Calculated properties

* ZrNbC2 (zirconium niobium carbide) (R-3m): PBE (remark: doubtful: it includes the strain energy of another functional's geometry) formation energy per atom -0.78 eV/atom
* Ni-Cu-Al compound Ni2Cu3Al (Pm), (001) plane strained biaxially by +2.4%: EAM (force field) volume 12.7 Å³ per atom
* AlCl3 (aluminum chloride), 2D slab, in-plane strain: -1%, biaxial: GLLB-SC theoretical E_gap 9.13 eV
* CaZn2NSb (Pmmm): LDA electronic DOS in a window of about ±0.2 eV centered on the Fermi energy 0.283 states/eV per atom
* Au-Cu-In compound Au3Cu5In8 (P-3m1): vdW-DF-cx electronic DOS in a window of about ±0.4 eV centered on the Fermi energy 0.406 states/eV per atom
* beta-PtTi: PBEsol volume 15.5 Å³ per atom [lab value: volume 16.26 Å³/atom (diffraction)]
* ScAlO3 (scandium aluminum oxide) (R32): r²SCAN minimum optical phonon frequency ω_min at the Γ point (imaginary modes negative) 212.0 cm^-1
* Se (C2/m), external pressure of 1 GPa: PBE volume 22.7 Å³ per atom [lab value: Se (P21/c) at ambient pressure: volume 30.13 Å³/atom (diffraction)]